{"compound": "Li3PS4", "space_group": "R3c", "method": "r2SCAN meta-GGA", "formation energy [eV atom⁻¹]": -1.04}
{"compound": "barium strontium vanadium oxide (Ba2SrV2O8)", "space_group": "R-3m, #166", "system": "compare: mixture", "method": "DFT (PBE)", "PBE-optimized volume [A^3/atom]": 15.84, "formation energy (DFT-PBE) [eV atom⁻¹]": -2.875}
{"compound": "Heusler Ni2MnSn", "space_group": "Fm-3m", "system": "double counting: fixed, kelvin: 600", "method": "PBEsol+DMFT at 600 K with a fixed double counting, paramagnetic", "band gap of the paramagnetic state from DMFT [eV]": 0.0, "maximum persistent local moment μ_loc (one Cartesian component, paramagnetic DMFT) [μB]": 3.6, "largest instantaneous local magnetic moment along one axis from DMFT [μB]": 3.73}
{"compound": "potassium oxide (KO3)", "space_group": "I4/mcm, #140", "method": "r2SCAN meta-GGA", "crystallographic density Dx [g/cm^3]": 2.21, "energy above the convex hull of competing phases [meV per atom]": 45, "cohesive energy Ec [eV atom⁻¹]": 3.01}
{"compound": "thallium mercury chloride (TlHgCl3)", "space_group": "Pnma, #62", "method": "r²SCANh", "magnetization M [μ_B/atom]": 0.00}
{"compound": "manganese iron niobium oxide (MnFe2NbO6)", "space_group": "P1, #1", "method": "r2SCAN meta-GGA", "average volume per atom [A^3/atom]": 10.9}
{"compound": "magnesium rhenium carbide (MgReC2)", "space_group": "P6_3/mmc, #194", "method": "r2SCAN meta-GGA", "formation energy [eV atom⁻¹]": 0.29}
{"compound": "AuIrF8", "space_group": "C2/m", "method": "DFT (PBE)", "maximum atomic magnetic moment μ_max [μB]": 0.81, "volume magnetization μ0M [T]": 0.00, "lowest energy among non-FM spin configurations, referenced to FM [meV per magnetic atom]": -5}
{"compound": "Cu2Hg(CN)4", "space_group": "Pm", "method": "r²SCAN+rVV10", "average volume per atom [A^3/atom]": 15.9}
{"compound": "La2Pd2Pb intermetallic", "space_group": "P4/mbm, #127", "method": "r2SCAN meta-GGA", "crystallographic density Dx [g/cm^3]": 9.16, "energy above the convex hull of competing phases [meV per atom]": -44, "cohesive energy Ec [eV atom⁻¹]": 4.68, "electronic DOS g(EF) [per eV per atom]": 0.52}
{"compound": "YBC3", "space_group": "Pbam, #55", "method": "DFT (PBE)", "energy above the convex hull of competing phases [meV per atom]": 70, "cohesive energy Ec [eV atom⁻¹]": 7.04, "electronic DOS g(EF) [per eV per atom]": 0.16}
{"compound": "V5W7Os4 intermetallic", "space_group": "P2, #3", "method": "r2SCAN meta-GGA", "crystallographic density Dx [g/cm^3]": 16.25, "energy above the convex hull of competing phases [meV per atom]": 37, "cohesive energy Ec [eV atom⁻¹]": 7.15, "electronic DOS g(EF) [per eV per atom]": 0.79}
{"compound": "K3Na2Se4I", "space_group": "P63/mmc", "method": "HSE06 under pressure (with r²SCAN+rVV10's cells and pressures)", "dE_g/d(ln V) (HSE06) [eV]": -0.02, "derivative of the minimum direct HSE06 bandgap with respect to ln V [eV]": -0.02}
{"compound": "lithium vanadium technetium oxide (LiVTc2O6)", "space_group": "R3, #146", "method": "r2SCAN meta-GGA", "crystallographic density Dx [g/cm^3]": 5.66, "energy above the convex hull of competing phases [meV per atom]": 47, "cohesive energy Ec [eV atom⁻¹]": 5.58}
{"compound": "cesium magnesium manganese fluoride (Cs2MgMnF6)", "space_group": "P4/mmm, #123", "method": "r²SCAN+U", "crystallographic density Dx [g/cm^3]": 4.93, "energy above the convex hull of competing phases [meV per atom]": 25}
{"compound": "rubidium nickel hydride (Rb2NiH6)", "space_group": "Fm-3m, #225", "method": "r²SCAN+rVV10", "crystallographic density Dx [g/cm^3]": 2.80, "energy above the convex hull of competing phases [meV per atom]": -75, "cohesive energy Ec [eV atom⁻¹]": 2.56}
{"compound": "BeCO3", "space_group": "I-4, #82", "method": "r2SCAN meta-GGA", "static dielectric constant κ": 3.8, "lab value": "BeCO3 (phase not stated): static permittivity = 9.7 (291 K, at 200 kHz)"}
{"compound": "SrAgP", "space_group": "P-6m2", "method": "HSEsol", "average volume per atom [A^3/atom]": 22.9, "lab value": "SrAgP (P63/mmc): volume = 23.09 Å³/atom (diffraction)"}
{"compound": "Sc4Ni4Si7", "space_group": "I4/mmm", "method": "r2SCAN meta-GGA", "crystallographic density Dx [g/cm^3]": 4.80, "energy above the convex hull of competing phases [meV per atom]": 57, "cohesive energy Ec [eV atom⁻¹]": 5.24, "electronic DOS g(EF) [per eV per atom]": 0.33}
{"compound": "iridium copper hydride (IrCu3H6)", "space_group": "R-3m, #166", "method": "r2SCAN meta-GGA", "average volume per atom [A^3/atom]": 10.0}
{"compound": "potassium barium copper fluoride (K2Ba2Cu3F12)", "space_group": "C2/m, #12", "method": "DFT (PBE)", "magnetization M [μ_B/atom]": 0.16}
{"compound": "half-Heusler PbPtZr", "method": "r2SCAN meta-GGA", "average volume per atom [A^3/atom]": 22.5}
{"compound": "Cr(OH)F2·H2O", "space_group": "Cmc2_1, #36", "method": "r²SCAN+U+rVV10", "formation energy [eV atom⁻¹]": -1.88}
{"compound": "CoSiSe", "space_group": "P21/c", "method": "r2SCAN meta-GGA", "magnetization M [μ_B/atom]": 0.00}